With r²SCAN, we obtain for the (010) surface of high-temperature clinoenstatite (MgSiO3) (C2/c) a surface energy σ of 1.3 J/m².
With r²SCAN, we obtain for LaNi₅Zn₇ (Imm2) a volume of 14 Å³ per atom.
With r²SCAN, we obtain for Pd₄SnAs (P2₁/m) a mass per unit volume of 10.34 g/cc, an energy above the convex hull of competing phases of 51 meV/atom, an E_coh of 4.18 eV atom⁻¹ and a density of states at the Fermi energy of 0.31 per eV per atom.
With r²SCAN+rVV10, we obtain for Ca5Hg3 (I4/mcm) a compression modulus of 33 GPa.
Calculations on a Na-on-Ca substitution (NaCa) in CaGeF₆ (R3̄) with r²SCAN+rVV10, against HSE06's band edges yield a deepest defect transition level, from the nearer of the VBM and CBM of 3.04 eV and a depth of the impurity acceptor level above the top of the valence band of 3.04 eV.
Calculations on Ta₅Co (C2/m) with r²SCAN yield a mass per unit volume of 15.81 g/cc, an energy above the convex hull of competing phases of 60 meV/atom, an E_coh of 7.45 eV atom⁻¹ and a density of states at the Fermi energy of 0.68 per eV per atom.
Calculations on CeNi₂Zn (P6₃/mmc) with r²SCAN yield a volume of 15 Å³ per atom. Measurements on it find a volume of 15.09 Å³/atom (293 K, diffraction).
With r²SCAN, we obtain for a (211)-oriented HfNi₄Au surface (F4̄3m) (ISPIN = 1) a surface energy σ of 2.4 J/m².
Calculations on Nb₈Mo₇SbO₃₂ (Fmmm) with r²SCAN+U yield a mass per unit volume of 5.86 g/cc, an energy above the convex hull of competing phases of 44 meV/atom and a density of states at the Fermi energy of 0.02 per eV per atom.
With r²SCAN, we obtain for La₃Ni₃Sn₄ (I4̄3d) a mass per unit volume of 7.55 g/cc, an energy above the convex hull of competing phases of 81 meV/atom, an E_coh of 4.47 eV atom⁻¹ and a density of states at the Fermi energy of 1.00 per eV per atom.
With r²SCAN, we obtain for a (111̄)-oriented La₂Ir₂Be surface (C2/c) an E_ads(O) from r2SCAN of -2.57 eV, an E_ads(C) from r2SCAN of 2.07 eV and a r2SCAN-calculated ΔΔE_ads(C − O) of 4.633 eV.
Calculations on In31MoTe16Se32 (Cm) with r²SCAN+rVV10 (remark: the magnetic order is undecided) yield a maximum local magnetic moment of 1.92 μB, a μ_0M of 0.01 T and a FM stabilisation energy against the most favourable competing order of 0.0 meV per magnetic atom.
Calculations on Zr₂TiC₂ (C2/m) with r²SCAN yield an elongation of the Wulff shape of 1.09, an equilibrium morphology flatness of 1.03, a surface area fraction of the dominant form on the equilibrium crystal shape of 34 %, an average surface energy γ_avg of the Wulff particle of 1.89 J/m², an energy of formation of a 5 nm nanocrystal of -0.583 eV atom⁻¹ and a particle sphericity from the Wulff construction of 0.85.
Calculations on TiV₂C₂ (R3̄m) with r²SCAN yield a G-modulus of 140 GPa and an elastic modulus of 351 GPa.
With revTPSS, we obtain for V₅Ge (P4₂/mmc) a volume of 13 Å³ per atom.
With HSE, we obtain for CsSiTe3 (Cc) a calculated band gap of 1.9 eV.
Calculations on the (10-10) surface of Cu4Al3 (R-3) with r²SCAN yield a surface energy σ of 1.3 J/m².
With r²SCAN+rVV10, we obtain for Pd₂AuBi (P4/mmm) a mass per unit volume of 14.24 g/cc, an energy above the convex hull of competing phases of 102 meV/atom, an E_coh of 3.93 eV atom⁻¹ and a density of states at the Fermi energy of 0.71 per eV per atom.
Calculations on Cs2Li2P2Se6 (P21/c) with r²SCAN yield an enthalpy of formation of -0.9 eV atom⁻¹.
With r²SCAN, we obtain for SrCa₃Ti₄O₁₂ (Pm) a mass per unit volume of 4.31 g/cc, an energy above the convex hull of competing phases of 10 meV/atom and an E_coh of 6.48 eV atom⁻¹.
With r²SCAN, we obtain for La8Ir24AuGa15 (Cmm2) a G-modulus of 87 GPa and an elastic modulus of 224 GPa.
With r²SCAN, we obtain for BaAg₁₂ (I4/mmm) a volume of 20 Å³ per atom.
Calculations on Cd2ZnTe2Se (Cmc21) with r²SCAN yield a net spin moment of 0.0 μB/atom.
With r²SCAN, we obtain for the neutral N vacancy (VN) in YWN₂ (P1̄) (under nitrogen-rich conditions) an E_f of 3.0 eV.